DFT results

crystal; symmetry; system; experiment; theory; remark; top optical phonon [cm⁻¹]
magnesium zinc oxide (MgZnO2); R-3m; -; -; PET-OMAD-S (machine-learned potential); without LO-TO splitting; 535
La-In compound LaIn3; Pm-3m; -; -; rev-vdW-DF2; without LO-TO splitting; 140
CsCl-type RuSi; Pm-3m; +0.75% uniaxial strain along [110]; -; DFT-PBEsol; without LO-TO splitting; 249
cubic diamond (carbon); -; +1% (001) biaxial strain; unstrained C (diamond, Fd-3m): highest zone-centre phonon = 1332 cm⁻¹ (single crystal, T2g, Raman); DFT-PBEsol; without LO-TO splitting; 1290
α-Sn; Fd-3m; +1% uniaxial strain along [111]; Sn (alpha-Sn, diamond structure, Fd-3m): highest zone-centre phonon = 197 cm⁻¹ (film, Raman spectroscopy); GFN1-xTB (tight binding); without LO-TO splitting; 214
InAlSb2; P3m1; -; -; PET-OMAD-S (machine-learned potential); without LO-TO splitting; 296
Nb-W-Rh-Al compound NbWRhAl; P4mm; -; -; PET-OMat-S (machine-learned potential); without LO-TO splitting; 320
kotulskite (palladium monotelluride); P63/mmc; P = 1 GPa; -; DFT-PBE; without LO-TO splitting; 172
TiNi2Al; Fm-3m; -; -; PET-OMAD-S (machine-learned potential); without LO-TO splitting; 321
magnesium cadmium telluride (MgCd2Te3); P3m1; -; -; DFT-PBEsol; without LO-TO splitting; 256
hcp Y; P63/mmc; -; -; DFT (LDA); without LO-TO splitting; 151
NbRuN; P4/nmm; -; -; PET-OMat-S (machine-learned potential); without LO-TO splitting; 546
potassium yttrium sulfide (KYS2); R-3m; -; -; DFT (LDA); without LO-TO splitting; 276
zinc-blende AlP; F-43m; -; zone-centre TO phonon = 54.5 meV (zincblende); DFT-PBEsol; without LO-TO splitting; 435
hafnium nickel germanide (HfNiGe); F-43m; -2.4% (001) biaxial strain; -; DFT-PBEsol; without LO-TO splitting; 264
B3 beryllium selenide; -; [111] axis strained uniaxially by +0.75%; BeSe (F-43m): highest zone-centre phonon = 501 cm⁻¹ (film, Raman scattering); DFT-PBEsol; without LO-TO splitting; 507
L11 PtCu; R-3m; +4.5% [0001] uniaxial strain, lateral dimensions fixed; -; EAM (force field); without LO-TO splitting; 210
Ag-Pd-Sn compound AgPdSn2; P-3m1; -; -; DFT-PBEsol; without LO-TO splitting; 194
zinc-blende CdS; F-43m; -; CdS (F-43m): highest zone-centre phonon = 246 cm⁻¹ (film, 4.1 nm, 100 K, in situ resonant Raman); DFT-PBEsol; without LO-TO splitting; 235
Hf2TaC2N; P-3m1; -; -; PET-OMAD-S (machine-learned potential); without LO-TO splitting; 665
Li3Sb; Fm-3m; +1.8% shear strain between [001] and [110]; -; DFT-PBEsol; without LO-TO splitting; 356
rubidium lanthanum oxide (RbLaO2); R-3m; -; -; DFT-PBEsol; without LO-TO splitting; 412
Al2PSb; R3m; -; -; DFT-PBEsol; without LO-TO splitting; 414
α-elemental magnesium; -; -; highest zone-centre phonon = 7.23 THz (hcp, 290 K, Γ3+ mode, from force-constant fit to measured phonon data); EAM (force field); without LO-TO splitting; 255
titanium niobium boride (TiNbB); P3m1; -; -; DFT (r2SCAN); without LO-TO splitting; 578
calcium copper selenide (CaCuSe2); P4/mmm; -; -; DFT-PBEsol; without LO-TO splitting; 246
Ti-W-Mo-Al compound TiWMoAl; F-43m; -; -; DFT-PBEsol; without LO-TO splitting; 337
antifluorite disodium telluride; -; -; -; optB88-vdW; without LO-TO splitting; 173
V-Fe-In compound VFe2In; Fm-3m; -; -; DFT-PBEsol; without LO-TO splitting; 269
rock-salt ScS; Fm-3m; at 2.5 GPa; -; PET-OMAD-S (machine-learned potential); without LO-TO splitting; 346
GaBAs2; R3m; -; -; DFT-PBEsol; without LO-TO splitting; 640
AlB2-type yttrium diboride; P6/mmm; -; -; PET-MAD-S 1.6 (machine-learned potential); without LO-TO splitting; 584